Calculated properties

compound  space group  case  experiment  functional  result
Mg2Zn4S3Te3  P3m1  -  -  LDA+U+SOC  calculated minimum direct energy gap 0.153 eV
orthorhombic In<sub>4</sub>GaAsSb<sub>4</sub>  Imm2, #44  -  -  HISS+SOC  calculated minimum direct energy gap 0.177 eV
Ba2ZrSnO6  P4/mmm  -  BaZr0.5Sn0.5O3 (alloy, Pm-3m): band gap 4.2 eV (UV-vis diffuse reflectance at room temperature)  DFT (LDA)  calculated minimum direct energy gap 2.583 eV
monoclinic BaZrAsPO<sub>8</sub>  Cm, #8  -2.4% biaxial strain in the (001) plane  -  DSH  calculated minimum direct energy gap 8.333 eV
tetragonal InGa<sub>2</sub>P<sub>3</sub>  I-4m2, #119  +1.2% biaxial strain in the (001) plane  -  DD-RSH-CAM  calculated minimum direct energy gap 1.901 eV
AlN (aluminium nitride)  -  -0.8% biaxial strain in the (11-20) plane  unstrained AlN (wurtzite, P63mc): band gap 6.28 eV (300 K)  GLLB-SC  calculated minimum direct energy gap 6.618 eV
cubic Cs<sub>2</sub>LiSb  F-43m, #216  -  -  DFT-HSE06  calculated minimum direct energy gap 1.540 eV; direction-averaged hole mass m<sub>h</sub> (harmonic mean) 0.776 mₑ
CdTe (cadmium(II) telluride)  -  +2% uniaxial strain along [001]  unstrained CdTe (F-43m): band gap 1.45 eV (bulk)  TASK  calculated minimum direct energy gap 1.859 eV
orthorhombic AlBN<sub>2</sub>  Pmn2<sub>1</sub>, #31  -  -  DFT (LDA)  calculated minimum direct energy gap 4.577 eV
cubic ordered Hg<sub>0.25</sub>Zn<sub>0.75</sub>Se  P-43m, #215  on the lattice of HgZn3S4  -  B3LYP+SOC  calculated minimum direct energy gap 2.036 eV
monoclinic Cu<sub>2</sub>In<sub>2</sub>S<sub>3</sub>Te  C2, #5  +1.2% shear strain between [100] and [010]  -  M05-2X  calculated minimum direct energy gap 3.573 eV
monoclinic BaSiS<sub>3</sub>  C2/m, #12  -  -  revM11  calculated minimum direct energy gap 9.063 eV
monoclinic Cu<sub>2</sub>CaSnSe<sub>3</sub>S  Cm, #8  -  -  HSE03  calculated minimum direct energy gap 1.407 eV
monoclinic AgIn<sub>2</sub>S<sub>3</sub>I  Cm, #8  -  -  TASK  calculated minimum direct energy gap 1.910 eV
tetragonal Rb<sub>2</sub>AsF<sub>5</sub>  I4mm, #107  on the lattice of Cs2AsF5  -  DFT-PBEsol  calculated minimum direct energy gap 4.868 eV
gamma′-gallium monoselenide  R-3m, #166  -  GaSe (phase not stated): smallest direct gap 2.02 eV (single crystal, 298 K)  HSEsol  calculated minimum direct energy gap 1.631 eV
GaAlN2  P4/nmm  -  -  TASK  calculated minimum direct energy gap 3.796 eV
monoclinic AuGeTaO<sub>5</sub>  C2/c, #15  on the lattice of AgGeTaO5  -  DFT-PBEsol  calculated minimum direct energy gap 0.797 eV
Cd2Zn3S4Te  R3m  on the lattice of Mg2Zn3S4Te  -  DFT-HSE06  calculated minimum direct energy gap 0.549 eV
trigonal RbCaSbCl<sub>6</sub>  P312, #149  -  -  DFT-HSE06  calculated minimum direct energy gap 4.452 eV
hexagonal ZnTe (zinc telluride)  P6<sub>3</sub>mc, #186  at 2 GPa  ZnTe (zinc blende, F-43m) at ambient pressure: band gap 2.25 eV  DFT (LDA)  calculated minimum direct energy gap 1.519 eV
Cs2SnCl5Br  I4mm  -  -  PBE0  calculated minimum direct energy gap 4.274 eV
15R-carborundum  -  +1.6% biaxial strain in the (11-20) plane  unstrained SiC (3C, F-43m): smallest direct gap 6.0 eV (298 K)  DFT-HSE06  calculated minimum direct energy gap 4.166 eV; E<sub>strain</sub> 9.374 meV per atom; mean in-plane normal stress in the tension-positive convention 8.929 GPa
rhombohedral PbHfO<sub>3</sub> (lead hafnium oxide)  R3m, #160  at 15 GPa  PbHfO3 (perovskite, Pbam) at ambient pressure: band gap 3.4 eV (optical measurement)  optB88-vdW  calculated minimum direct energy gap 2.711 eV
4H-zinc(II) sulfide  -  at 2.5 GPa  ZnS (4H, P63mc) at ambient pressure: band gap 3.85 eV  DFT-r2SCAN  calculated minimum direct energy gap 2.898 eV
hexagonal AgCuGa<sub>2</sub>O<sub>4</sub>  P-6m2, #187  -3.6% biaxial strain in the (0001) plane  -  r2SCANh  calculated minimum direct energy gap 2.643 eV
monoclinic Li<sub>3</sub>TaO<sub>4</sub> (trilithium tantalate)  C2/m, #12  -  Li3TaO4 (alloy, Fm-3m): smallest direct gap 4.95 eV (diffuse reflectance)  DD-PBE0  calculated minimum direct energy gap 4.870 eV
monoclinic Cs<sub>2</sub>HgPo<sub>2</sub>  C2/m, #12  +1.5% uniaxial strain along [001], other dimensions held  -  B1WC  calculated minimum direct energy gap 1.956 eV
orthorhombic zinc germanium dinitride  -  -  band gap 3.2 eV  DFT-HSE06  calculated minimum direct energy gap 3.287 eV
MgCN2  R-3m  -2% biaxial strain in the (0001) plane  -  DFT-r2SCAN  calculated minimum direct energy gap 5.286 eV
triclinic YPSe<sub>4</sub>  P-1, #2  at 1 GPa  -  TASK  calculated minimum direct energy gap 2.237 eV
orthorhombic RbAu<sub>2</sub>PSe<sub>4</sub>  I222, #23  at 1.5 GPa  -  evGW0@r2SCAN  calculated minimum direct energy gap 2.204 eV